Crystal; Space group; System; Method; Remark; Result; observed
tantalum diboride; #141; -; PBEsol; -; compression modulus 321 GPa; TaB2 (AlB2-type hexagonal, P6/mmm): bulk modulus 336.3 GPa (powder, equation of state from high-pressure X-ray diffraction)
MnRh₅Cu₂; #139; -; LDA; -; "density of electronic states g(E) within roughly 0.4 eV on either side of the Fermi level 1.149 states/eV per atom; degree of spin polarisation around E_F 21.81 %; largest on-site spin moment 2.522 Bohr magnetons"; -
CuCdGaS₃; #8; -; HSE06; -; formation energy from the elements -0.71 eV atom⁻¹; -
YNbN2; Pnma; (010) surface, 6.5 Å film; r2SCAN; -; "average nearest-neighbor distance ⟨d_NN⟩ 2.098 Å; film thickness measured between the outermost atomic centers 4.776 Å; shortest interatomic distance 1.950 Å"; -
Sc₃CoGa₃Ge₂; #157; substitutional Cu on the Ge site, substitution level 1/6; r²SCAN-L; doubtful: it includes the strain energy of another functional's geometry; ΔE_sub 0.39 eV; -
NiCu₆Ru₂; #71; -; PET-OMat-S (machine-learned potential); -; "polycrystalline shear wave velocity 2.344 km/s; Debye characteristic temperature from elastic data 340.3 K"; -
SrCa4Ag2; P21/m; -; r2SCAN; -; average volume per atom 34.5 Å³ per atom; -
strontium disilicide; #166; neutral interstitial H, 24-atom supercell; PBEsol; -; density of electronic states g(E) within roughly 0.4 eV on either side of the Fermi level 0.229 states/eV per atom; -
SrCo₂Al₉; #191; substitutional Au on the Co site, substitution level 1/4; optB88-vdW; doubtful: it includes the strain energy of another functional's geometry; ΔE_sub 1.78 eV; -
MgTiIrRh; #216; neutral Mg-on-Ir antisite defect, relative to the pure elements, supercell of 32 atoms; HSE06; doubtful: it includes the strain energy of another functional's geometry; formation energy E_f 2.80 eV; -
Pb₄SnSe₄Te; #8; (010) face, 6.5 Å thick film; PBEsol; -; surface energy γ 0.49 J/m^2; -
MgTa₂S₄; #44; -; r2SCAN; -; "a 3.345 Å; length of lattice vector b 13.38 Å; c-axis lattice parameter 5.733 Å"; -
Ta3Cr8Ga; P3m1; neutral Ta vacancy (next to 12 Cr, 3 Ga and 1 Ta), 36-atom cell, from the pure elements; r²SCAN-L; doubtful: it includes the strain energy of another functional's geometry; formation energy E_f 4.78 eV; -
Ga₂SnTe; #122; (110) face, 10.9 Å thick film; r2SCAN; -; "average nearest-neighbor distance ⟨d_NN⟩ 2.657 Å; film thickness measured between the outermost atomic centers 9.733 Å; shortest interatomic distance 2.615 Å"; -
SrCaNH; #74; -; r2SCAN; -; Ca–neighbour distance averaged over the 6 closest atoms 2.633 Å; -
chalcopyrite zinc tin arsenide; #122; -; rev-vdW-DF2; -; average volume per atom 26.5 Å³ per atom; volume 25.04 Å³/atom (diffraction)
CdHg5Te6; P1; neutral H interstitial, 24-atom cell; HSE06; -; theoretical electronic gap between occupied and empty levels 0.000 eV; -
IrGeSe; #4; (100) face, 11.2 Å thick film; OFR2; doubtful: it includes the strain energy of another functional's geometry; surface energy γ 1.01 J/m^2; -
Ba₂PbB₆O₁₂; #148; neutral Pb interstitial, 42-atom supercell; DD-RSH-CAM; -; "theoretical largest spacing between adjacent energy levels near the Fermi level 2.807 eV; theoretical electronic gap between occupied and empty levels 2.807 eV"; -
ZrPd3; I4/mmm; (100) surface, 5.9 Å film; HSE06; -; theoretical band gap 0.00 eV; -
Pd₂NiTe₂; #72; (110) face, 10.9 Å thick film; PET-OMat-S (machine-learned potential); -; surface energy γ 0.69 J/m^2; -
Sr₂BeP₂; #36; -; r2SCAN; -; density of electronic states g(E) within roughly 0.2 eV on either side of the Fermi level 0.043 states/eV per atom; -
CaYRhPd; F-43m; Au substituting for Pd, 1 in 8; r2SCAN; -; density of electronic states g(E) within roughly 0.4 eV on either side of the Fermi level 0.423 states/eV per atom; -
Y₂ScN₃; #164; -; SOGGA; -; theoretical band gap 0.00 eV; -